DFT results

1. Mn$_{3}$SiO$_{8}$ (space group #164): r2SCAN ρ 5.06 g/cc, cohesive energy of the solid 5.18 eV/atom
2. MoF$_{6}$·H$_{2}$O (space group #8): r²SCAN+rVV10 volume 11.2 Å³ per atom
3. B8 MnO, transition: Néel: HSE06 fit to orders mean-field Néel temperature T_N from HSE06 energy mapping 329 K, Curie-Weiss temperature from HSE06 energy mapping -888 K, magnon bandwidth from HSE06 energy mapping 59 meV, magnon velocity from HSE06 energy mapping 24.2 km s⁻¹ [expt.: MnO (fcc, Fm-3m): Curie-Weiss temperature -610 K]
4. Ag$_{2}$TeS$_{3}$ (space group #9): r²SCAN+rVV10 K$_{0}$ 31 GPa
5. MnFe$_{4}$N$_{5}$ (space group #44): r2SCAN ferromagnetic stabilization energy relative to the lowest competing magnetic order -228 meV per magnetic atom
6. KBa$_{3}$Ir$_{2}$NbO$_{12}$(01$\bar{1}$2) (space group #160): r2SCAN surface formation energy 0.86 J/m^2
7. TlBiTe$_{2}$ (space group #166): r2SCAN shear modulus μ 14 GPa, modulus of elasticity in tension 36 GPa
8. Tl2MoO6 (space group P2/c): r2SCAN ΔE$_{f}$ -1.36 eV/atom
9. Sb$_{2}$SiS$_{5}$ (space group #15): r²SCAN+rVV10 ρ 3.23 g/cc, cohesive energy of the solid 3.69 eV/atom
10. Co8NiGe (space group Cmmm), double counting: fixed, bands: r2scan, kelvin: 600: r²SCAN+DMFT at 600 K with a fixed double counting minimum of the magnetic-ion character at the VBM and at the CBM (DMFT, 0 if gapless or if the gap is set by a wide band) 0.00 %
11. NiCoSe4 (space group P2/m): r²SCAN+DMFT at 600 K with a fixed double counting, paramagnetic DMFT gap in the paramagnetic phase 0.0 eV, mass renormalisation factor within DMFT 1.08, DMFT-calculated electronic heat capacity coefficient per f.u. 5.1 mJ/(mol K²), largest DMFT instantaneous local moment m$_{inst}$ along the spin quantisation axis 1.30 μ_B, largest long-lived local moment of the paramagnet along a single axis from dynamical mean-field theory 0.06 μ_B
12. NiPd$_{4}$(01$\bar{1}$2) (space group #164): r2SCAN workfunction 5.02 eV
13. Al$_{2}$NbVTe$_{6}$ (space group #2): r²SCAN+rVV10 volume 28.2 Å³ per atom
14. BiCuNi2O6 (space group Cmmm): r²SCAN+U+rVV10 theoretical E$_{g}$ (direct) 0.29 eV
15. LaMg$_{3}$InAs$_{4}$ (space group #111): r²SCAN+rVV10 ρ 4.08 g/cc, energy above the lowest-energy combination of other phases 161 meV per atom, cohesive energy of the solid 3.49 eV/atom
16. B2 HfCo: r2SCAN ρ 12.39 g/cc, energy above the lowest-energy combination of other phases -169 meV per atom, cohesive energy of the solid 5.96 eV/atom, electronic density of states at the Fermi level N(E$_{F}$) 0.38 per eV per atom
17. β-SnSe: r²SCAN+rVV10 volume 26.4 Å³ per atom [expt.: SnSe (Fm-3m): volume 27.27 Å³/atom (diffraction)]
18. LiFe$_{3}$Pt$_{2}$O$_{9}$ (space group #193): r²SCAN+U, by a search for non-collinear orders net magnetic moment (non-collinear calculation) 0.00 μB per formula unit
19. Ho2CrO5 (space group Pnma): r²SCAN+U (remark: 4f levels left out) theoretical E$_{g}$ (direct) 1.29 eV
20. Sc$_{2}$IrPt$_{4}$AlB$_{2}$ (space group #127): r2SCAN shear modulus μ 89 GPa, modulus of elasticity in tension 235 GPa
21. CaAuSb(10$\bar{1}$2) (space group #194): r²SCAN+rVV10 workfunction 3.65 eV
22. Cu$_{7}$MnFe$_{10}$O$_{24}$ (space group #12): r2SCAN volume 10.4 Å³ per atom
23. Zr2GeN4 (space group P-4m2): r2SCAN volume 12.5 Å³ per atom
24. rutile NiO$_{2}$(210): r2SCAN surface formation energy 1.45 J/m^2